When tungsten digermanide (WGe2) [I4/mmm] ((001) plane strained biaxially by -2%) is calculated with r2SCAN meta-GGA, the mean density of states in a window of roughly ±0.2 eV centred on EF is 0.247 states/eV per atom, the ⟨vF⟩ is 4.884 10⁵ m/s, the total energy per atom referenced to zero strain is 17.10 meV per atom and the mean in-plane stress σ∥ (positive = tensile) is -9.279 GPa.
When fergusonite LaNbO4 [C2/c] (-2.4% biaxial strain in the (001) plane) is calculated with r2SCAN meta-GGA, the static dielectric constant is 22. Measurements on unstrained LaNbO4 (C2/c) find a static permittivity of 19.3 (powder, microwave dielectric measurement).
We ran r2SCAN meta-GGA on ordered Ga0.75Al0.25P0.25As0.75 [Pmm2] ((001) plane strained biaxially by +0.5%) and found that its volume is 22 Å^3/atom.
When Zn4SSe3 [I-42m] is calculated with Stillinger-Weber (force field), the volume is 22 Å^3/atom.